Simulation summary

Task: estimate the PBE+D3(BJ) result for rhombohedral indium monoselenide.
Answer: G_Hill 14.96 GPa, polycrystalline Young's modulus (Hill) 37.91 GPa and energy per atom referenced to the P63/mmc structure -1.94 meV per atom

Task: estimate the SevenNet-0 (machine-learned potential) result for TiNb₂TaO₈ in Pm, monoclinic.
Answer: atomic volume 11.9 Å³/atom

Task: estimate the r²SCAN result for indium(I) iodide (InI) in Cmcm, orthorhombic (+0.8% [010] uniaxial strain).
Answer: largest I–ligand distance in the first coordination shell 3.470 angstrom and average Poisson strain -0.119 %

Q: What does GGA-PBE give for V2MnGeP in P63/mmc?
A: The length of lattice vector a is 3.845 angstrom and the cell length c is 10.64 angstrom.

Q: What does PW91 give for rutile manganese(II) fluoride (+2.4% (001) biaxial strain) (remark: not the ground state)?
A: The net magnetic moment μ is 1.67 μB per atom.

Task: estimate the PET-MAD-S 1.6 (machine-learned potential) result for TlGaAs₂ in P4/mmm, tetragonal.
Answer: lowest optical phonon frequency at Γ (imaginary shown as negative) -29.03 cm^-1

Q: What does HSE give for MoSeTe in P3m1?
A: The calculated energy band gap is 0.33 eV.

Q: What does HSE06@PBE give for GaAlO₃ in R3c, rhombohedral?
A: The calculated energy band gap is 5.32 eV.
As measured, GaAlO3 (alloy, R-3c) has a band gap of 6.45 eV (film, XPS energy-loss onset).

Task: estimate the PBE+D3(BJ) result for Ti₃ReS₄Se₄ in P6̄m2, hexagonal.
Answer: DOS near EF (about ±0.4 eV) 0.445 states/eV per atom

Q: What does PET-MAD-S 1.6 (machine-learned potential) give for Sc₃YIn₂Ga₃N₉ in P31m, trigonal (-2% [11̄00] uniaxial strain)?
A: The atomic volume is 11.2 Å³/atom.

Task: estimate the DFT-LDA result for BaBiO2Cl in Cmcm (+2% biaxial strain in the (001) plane).
Answer: length of lattice vector a 5.898 angstrom, length of lattice vector b 12.80 angstrom, cell length c 5.581 angstrom, crystallographic density Dx 6.521 g/cm^3, average nearest-neighbor distance ⟨dNN⟩ 2.478 angstrom and minimum first-shell distance around O 2.179 angstrom
In experiments on BaBiO2Cl (Cmcm), a = 5.88, b = 12.945, c = 5.677 Å (single crystal, single-crystal X-ray diffraction, on the paper's own axes).

Q: What does revPBE give for CoNi₂Si₆ in P3̄m1, trigonal?
A: The DOS near EF (about ±0.2 eV) is 0.167 states/eV per atom.